DFT results

HSE run on trigonal caesium silver bismuth chloride (P-3m1, no. 164) finished: theoretical direct gap Eg^dir = 4.23 eV
r2SCAN, static, by perturbation theory run on Bi4Ge3O12 (I-43d) finished: powder-averaged static SHG coefficient = 1.58 pm/V, largest zero-frequency second-harmonic coefficient d for co-polarized fields = 2.16 pm/V
r2SCAN+rVV10 run on cubic GaAgCs2F6 (Fm-3m, no. 225) finished: theoretical energy gap = 3.3 eV
r2SCAN+rVV10 run on triclinic InRbSi2Te6 (P1, no. 1) finished: volume = 35 Å³/atom
r²SCAN run on tetragonal germanium oxide (I-42d, no. 122) finished: volume = 16 Å³/atom; vs measured: GeO2 (P42/mnm): volume 9.21 Å³/atom (diffraction)
HSE run on orthorhombic Ti2CaSrO6 (Cmcm, no. 63) finished: theoretical energy gap = 3.6 eV
r²SCAN run on rhombohedral Tb2GeTe (R-3m, no. 166) finished: E_form = -1.4 eV per atom
G0W0 from r2SCAN (with r2SCAN's spin-orbit coupling added) run on rhombohedral HgCaO2 (R-3m, no. 166) finished: theoretical lowest direct energy gap at the G0W0 level including spin–orbit interaction = 4.74 eV, theoretical G₀W₀+SOC gap difference Eg(direct) − Eg(fundamental) = 0.47 eV